Simulation summary

formula & symmetry & case & functional & result & measured \\
\hline
CsCl-type ruthenium aluminide & - & at a pressure of 12 GPa & DFT-r2SCAN & a-axis lattice constant 2.934 angstrom; theoretical density 8.416 g/cc; mean nearest-neighbour distance 2.541 angstrom; minimum first-shell distance around Ru 2.541 angstrom; distance from Ru to its farthest first-shell neighbor 2.541 angstrom; volume change -4.727 % & RuAl (Pm-3m) at ambient pressure: a = 2.992 Å (diffraction); RuAl (B2, Pm-3m) at ambient pressure: density 7.95 g/cm³ \\
Al3PAsSb & P3m1 & - & DFT-PBE & effective mass of electrons 0.15 m0 & - \\